Computed values

CaAl2Si2O8 in P-3c1, No. 165; r2SCAN; formation energy per atom: -3.25 eV per atom [experimental value: CaAl2Si2O8 (anorthite, P-1): formation enthalpy -1009.2 kcal/mol (298 K)]
4H-GaN in P63mc; r2SCAN; largest eigenvalue of κ_lat (r2SCAN, phonon BTE, T = 300 K): 183.52 W/m-K
Y2InSi2 in P4/mbm, (110) surface; r2SCAN; E_vac − EF: 3.54 eV
TiSnF6 in Cc, No. 9; a learned potential, harmonic, on a structure that the potential relaxed and DFT didn't; minimum optical mode frequency at Γ from a machine-learning force field (MLFF, imaginary modes negative): -6 cm⁻¹; maximum phonon frequency at Γ from a machine-learned interatomic potential (no NAC): 726 cm⁻¹; lowest phonon frequency at cell-doubling wavevectors from a machine-learning potential (negative if imaginary): 31 cm⁻¹; highest phonon wavenumber calculated with a machine-learning force field: 747 cm⁻¹
ordered Ga0.5Al0.5Ge0.5Si0.5As in P6_3mc, No. 186; r2SCAN+rVV10; Young's modulus: 126 GPa
YGeTe4 in P4/nmm, No. 129; optB86b-vdW; volume: 29.1 Å^3/atom
NF3(11-23) surface in R3c, No. 161; r2SCAN+rVV10 (remark: perhaps lowered by a distortion); surface energy per unit area: 0.07 J/m2
Sn2SiS4 in P21/c; r2SCAN+rVV10; bulk modulus B: 17 GPa
Nb4VC5 in I4/m, No. 87; r2SCAN; formation energy per atom: -0.58 eV per atom
TlGdTi2O6 in Pmc2_1, No. 26; HSE06, on the structure from r2SCAN, of the electrons alone, at long wavelengths; birefringence Δn calculated with HSE06: 0.092; index of refraction calculated with HSE06: 2.389
Sb2TeO8 in P21/c, temperature: 300; Boltzmann equation in the hybrid HSE06; orientationally averaged κph at T = 300 K from the BTE with HSE06 force constants: 18.81 W/m-K; phonon thermal conductivity κph at 300 K in the direction of poorest heat conduction, calculated with HSE06: 13.5 W/m-K; lattice thermal conductivity anisotropy ratio κ_max/κ_min at 300 K (BTE, HSE06): 1.82; mode-averaged relative phonon linewidth ⟨Γ/ω⟩ (HSE06 + BTE, 300 K): 1.05 %; wave-like tunneling fraction of κL at 300 K from the Boltzmann transport equation with HSE06: 2.06 %
CoSc(BO3)2 in R-3; r2SCAN; calculated energy gap: 1.94 eV
KIn2PTe2 in P-4m2; HSE06; calculated energy gap: 1.18 eV
Cs4Cu2HgO4 in C2/m, No. 12; r2SCAN+U; magnetic moment: 0.00 μ_B/atom
InZr2Se4 in P2/m, No. 10; r2SCAN; r2SCAN square-wire resistivity ρ (w = 8 nm, T = 300 K, any SOC correction included): 94.9 μΩ cm; electron Drude lifetime τD at T = 300 K from r2SCAN, with spin–orbit correction if any: 6.0 fs; phonon contribution to the electrical resistivity at 77 K (Ziman formula): 22.32 μΩ cm; r2SCAN plasma energy including any spin-orbit correction: 2.71 eV; temperature coefficient of the phonon-limited resistivity at 300 K (r2SCAN, with any spin-orbit correction): 0.347 % per K; resistivity anisotropy ρ_max/ρ_min (r2SCAN, with any spin-orbit correction): 4.72
Ti3O4 in Pnma, No. 62; r2SCAN+U; ρ: 5.17 g cm⁻³; decomposition energy (negative if stable): 42 meV per atom
Na2SbBr5 in P-1; a learned potential, harmonic, on a structure that the potential relaxed and DFT didn't; minimum optical mode frequency at Γ from a machine-learning force field (MLFF, imaginary modes negative): 20 cm⁻¹; maximum phonon frequency at Γ from a machine-learned interatomic potential (no NAC): 257 cm⁻¹; lowest phonon frequency at cell-doubling wavevectors from a machine-learning potential (negative if imaginary): 10 cm⁻¹; MLIP minimum phonon frequency ω_min (negative if imaginary, otherwise 0): 0 cm⁻¹; highest phonon wavenumber calculated with a machine-learning force field: 265 cm⁻¹; average phonon frequency from a machine-learning interatomic potential: 108 cm⁻¹
MgSi(BO3)2 in R-3, No. 148; r2SCAN+U; formation energy per atom: -2.87 eV per atom
CsGa5Te8 in I-4m2, No. 119; r2SCAN+rVV10; magnetic moment: 0.00 μ_B/atom
CaFeN in P4_2/mmc, No. 131, temperature: 300; Boltzmann equation in PET-OMat, on a structure that the potential relaxed and DFT didn't (remark: without scattering by electrons or spins; metallic, and in good metals electrons carry most of the heat; the lattice part leaves out scattering by electrons, so may be too high); bb component of the lattice thermal conductivity tensor at 300 K (BTE with MLIP force constants): 13.75 W/m-K; κL along c at 300 K (MLIP-BTE): 5.70 W/m-K
VCr3Si in R3m, No. 160; HSE06; calculated smallest valence-to-conduction band separation at the same k-point: 1.04 eV
AgZn2AlSe4 in I-4, No. 82; HSE06+D3; magnetic moment: 0.00 μ_B/atom
As2S3 in Pnma, No. 62; r2SCAN+rVV10; volume: 22.0 Å^3/atom [experimental value: As2S3 (P21/c): volume 23.14 Å³/atom (diffraction)]
YGaH2 in Cmcm; r2SCAN+rVV10; formation energy per atom: -0.60 eV per atom